{"formula": "CsTl4InAl4Ge5O20", "sg": "P-4", "xc": "r²SCAN, on the structure from HSE06, of the electrons alone, at long wavelengths", "refractive index in r2SCAN": 1.685, "birefringence in r2SCAN": 0.041}
{"formula": "PbBiO₂I", "sg": "No. 63", "xc": "r²SCAN, on the structure from HSE06, of the electrons alone, at long wavelengths", "refractive index in r2SCAN": 2.480, "birefringence in r2SCAN": 0.162}
{"formula": "CsYSnS4", "sg": "P-1", "xc": "r²SCAN, on the structure from HSEsol, of the electrons alone, at long wavelengths", "refractive index in r2SCAN": 2.130, "birefringence in r2SCAN": 0.433}
{"formula": "La3Ti2Ge2Si2N11", "sg": "P42bc", "xc": "r²SCAN, on the structure from r²SCAN, of the electrons alone, at long wavelengths", "refractive index in r2SCAN": 2.441, "birefringence in r2SCAN": 0.021}
{"formula": "ordered Na₄In₀.₅Ga₈.₅N₂₁", "sg": "No. 6", "xc": "r²SCAN, on the structure from r²SCAN, of the electrons alone, at long wavelengths", "refractive index in r2SCAN": 1.972, "birefringence in r2SCAN": 0.181}
{"formula": "MoTe₂", "sg": "No. 160", "xc": "r²SCAN, on the structure from HSE06+D3, of the electrons alone, at long wavelengths", "refractive index in r2SCAN": 4.165, "birefringence in r2SCAN": 0.948, "experiment": "MoTe2 (2H, P63/mmc): refractive index 4.9 (single crystal, in the basal plane, 77 K, long-wavelength limit, n-type); MoTe2 (P63/mmc): size of the birefringence 1.54 (roughly, negative, for light of 1,550 nm, by spectroscopic ellipsometry, on exfoliated multilayer flakes)"}
{"formula": "Bi8Zr3Ti5O28", "sg": "P1", "xc": "r²SCAN, on the structure from HSE06, of the electrons alone, at long wavelengths", "refractive index in r2SCAN": 2.378, "birefringence in r2SCAN": 0.058}
{"formula": "LiBO₂", "sg": "No. 4", "xc": "r²SCAN, on the structure from r²SCAN, of the electrons alone, at long wavelengths", "refractive index in r2SCAN": 1.574, "birefringence in r2SCAN": 0.136}